DFT results

crystal; symmetry; system; functional; remark; result; expt.
monoclinic Zn2SiAs3; Cm, no. 8; -; HSE; doubtful: it includes the strain energy of another functional's geometry; formation energy -0.20 eV per atom; -
hexagonal Zn3Ge; P6_3/mmc, no. 194; with the lattice vectors of Cu3Ge; AM05; -; density of states N(E) averaged over approximately E_F ± 0.2 eV 0.316 states/eV per atom; -
tetragonal Cu4Mg2CaSr; P4/mmm, no. 123; -2% [100] uniaxial strain; PET-OMAD-S (machine-learned potential); -; V/N 19.1 Å³/atom; -
monoclinic V2Ti3N4; C2/m, no. 12; under 8 GPa; PET-MAD-S 1.6 (machine-learned potential); -; V/N 9.6 Å³/atom; -
tetragonal CdAg2GeS4; I-42m, no. 121; -; GGA-PBEsol; -; formation energy -0.35 eV per atom; -
orthorhombic Zn4CdSeTe4; Imm2, no. 44; -; HSE; -; V/N 28.9 Å³/atom; -
tetragonal Co4TiZrSc2; P4/mmm, no. 123; biaxially strained by +2.4% in the (100) plane; BEEF-vdW; -; magnetic moment 0.27 μB per atom; -
Mn3WO6; R-3; -1.5% uniaxial strain along [11-20], other dimensions held; LDA+U+SOC; not the ground state; magnetic moment 1.50 μB per atom; -
triclinic C14H12CoN2O10; P-1, no. 2; under 4 GPa; LC-ωPBE; -; max. atomic spin moment m_s 2.680 Bohr magnetons; -
layered perovskite Ti2Ca3O7; -; under 20 GPa; r²SCAN; -; "lattice parameter a 18.97 Å; b 5.231 Å; unit-cell edge length c 5.249 Å; mass per unit volume 4.183 g/cm^3; mean distance to the closest neighbouring atom 1.977 Å; d_min(O–first shell) 1.884 Å"; "Ti2Ca3O7 (Cmc21): a = 19.528 Å (single crystal, 300 K, synchrotron X-ray scattering, on the paper's own axes); Ti2Ca3O7 (Cmc21) at ambient pressure: density = 3.75 g/cm³ (annealed at 1200 C)"
trigonal Sc4AgLi3Se8; P-3m1, no. 164; with the lattice vectors of Li3AgLu4Se8; PET-OMAD-S (machine-learned potential); -; "single-crystal elastic constant C44 16.05 GPa; ν (Hill average) 0.242; longitudinal sound velocity v_l (polycrystalline) 3.919 km/s; aggregate shear-wave velocity V_S 2.286 km/s; Θ_D (elastic) 270.8 K"; -
tetragonal W2SO5; P4mm, no. 99; applied [001]–[110] shear of +1.2%; LDA; -; calculated E_g 0.42 eV; -